Computed values

crystal, symmetry, case, experiment, theory, theoretical widest band gap in the vicinity of the Fermi level [eV], theoretical gap between the highest occupied and lowest unoccupied levels [eV]
Ba₆SiGeO₁₀, "I4̄2m, tetragonal", "V_O⁰ defect (next to 1 Si), simulation box of 36 atoms", -, DFT-PBE, 2.143, 2.143
calcite-type InBO₃, "R3̄c, rhombohedral", "Si_B defect, x_Si = 12.5%", "undoped InBO3 (calcite type, R-3c): band gap = 5.3 eV (powder)", RPBE, 2.456, 0.000
InGaAlSb3, P1, -, -, HSE06@PBE, 0.772, 0.772
Li3Al2GaO6, C2/m, -, -, HSE06@PBE, 7.160, 7.160
Al3InSb4, P-43m, "P substituting for Sb, 1 in 16", -, revPBE, 1.015, 1.015
InGaSe₂, "P3m1, trigonal", "Ga_In⁰ defect (site 3 of 3), simulation box of 36 atoms", -, HSE06@PBE, 1.173, 1.173
Sn₄Si₃GeO₁₆, "Imm2, orthorhombic", "V_O⁰ defect (site 5 of 8), simulation box of 24 atoms", -, HSE06+D3(BJ), 3.614, 3.614
ilmenite-type ZnSnO3, R-3, -, "band gap = 3.7 eV (powder, optical absorption)", DFT-r2SCAN, 2.190, 2.190